DFT results

| Compound | Symmetry | System | lab value | Functional | Result |
|---|---|---|---|---|---|
| hexagonal W₂LiCN₂ | P6₃/mmc, no. 194 | - | - | PBE | ρ 11.48 g/cm³; energy above the lowest-energy combination of other phases 8 meV atom⁻¹; cohesive energy 6.58 eV/atom; Fermi-level density of states 0.42 per eV per atom |
| chalcopyrite AlAgS₂ | - | - | - | r2SCAN+rVV10 | net magnetic moment μ 0.00 Bohr magnetons per atom |
| orthorhombic AcLuO₃ | Imma, no. 74 | - | - | LDA | calculated band gap 3.34 eV |
| tetragonal Ni₆MnV | P4/mmm, no. 123 | - | - | r2SCAN+rVV10 | ΔH_f -0.21 eV/atom |
| orthorhombic CuPS₃ | C222, no. 21 | - | - | DD-RSH-CAM with spin-orbit coupling | calculated excess of the smallest direct bandgap over the fundamental bandgap at the DD-RSH-CAM level 0.24 eV |
| orthorhombic BeSiN2 | Pna21 | - | - | the Wannier-Mott model (on r2SCAN's masses and permittivity) | Wannier–Mott exciton Rydberg energy Ry* 0.310 eV; a_exc (Wannier-Mott) 5.4 Å |
| beta-FeSe | P4/nmm | - | - | r2SCAN+rVV10 | highest magnetic moment on any atom 3.05 Bohr magnetons; magnetization 0.00 T; energy gain of the FM state over the most stable alternative spin configuration -355 meV per magnetic atom |
| rhombohedral CsGeCl₃ | - | - | - | r2SCAN | ε_elec from r2SCAN 3.71 |
| monoclinic FeCuCsF₆ | P2₁, no. 4 | - | - | a test of r2SCAN+rVV10's magnetic order (no splitting calculated) | mean altermagnetic spin-splitting energy calculated with the HSE06 hybrid functional 0.000 eV |
| orthorhombic BeTiB | Cmcm, no. 63 | - | - | PBE | cell volume per atom 10.4 Å^3/atom |
| monoclinic Lu₃Ta₂O₁₀H | Pc, no. 7 | - | - | r2SCANh | calculated minimum direct band gap 5.52 eV; calculated energy gap including spin-orbit interaction 5.21 eV; ρ 9.34 g/cm³; energy above the lowest-energy combination of other phases 24 meV atom⁻¹ |
| hexagonal Al₃GaN₄ | P6₃mc, no. 186 | - | - | r2SCAN | cell volume per atom 10.7 Å^3/atom |
| CeCo3P2 | Pmm2 | - | - | r2SCAN | ΔH_f -0.79 eV/atom |
| cubic Sn₄Ru₃As₃ | Im3̄m, no. 229 | - | - | r2SCAN | cell volume per atom 19.0 Å^3/atom |
| BaNi12B6 | R-3m | - | - | PBE | net magnetic moment μ 0.00 Bohr magnetons per atom |
| rhombohedral NbCsCl₆ | R3̄, no. 148 | - | - | PBE | cell volume per atom 35.9 Å^3/atom |
| monoclinic WNbCl₆ | C2, no. 5 | - | - | r2SCAN+U+rVV10 | ΔH_f -1.26 eV/atom |
| CsScTe2 | P63/mmc | - | - | PBE | ρ 4.93 g/cm³; energy above the lowest-energy combination of other phases -38 meV atom⁻¹; cohesive energy 3.66 eV/atom |
| cubic antiperovskite AuCa₃N | - | - | volume 22.42 Å³/atom (diffraction) | r2SCAN | cell volume per atom 22.2 Å^3/atom |
| monoclinic Cs₃As₇ | P2₁/m, no. 11 | spin polarisation off | - | r2SCAN+rVV10 | ρ 4.07 g/cm³; cohesive energy 2.84 eV/atom |
| triclinic Fe₁₀Rb₄O₁₇ | P1, no. 1 | transition: Curie | - | r2SCAN linear response, Monte Carlo | Curie temperature from linear response 923 K |
| tetragonal HgAgF₄ | I4/mcm, no. 140 | - | - | r2SCAN | calculated band gap 1.24 eV |
| KAlTe2 | P212121 | - | - | HSEsol | net magnetic moment μ 0.00 Bohr magnetons per atom |
| cubic AgTe₃ | Im3̄m, no. 229 | - | - | r2SCAN+rVV10 | ΔH_f -0.02 eV/atom |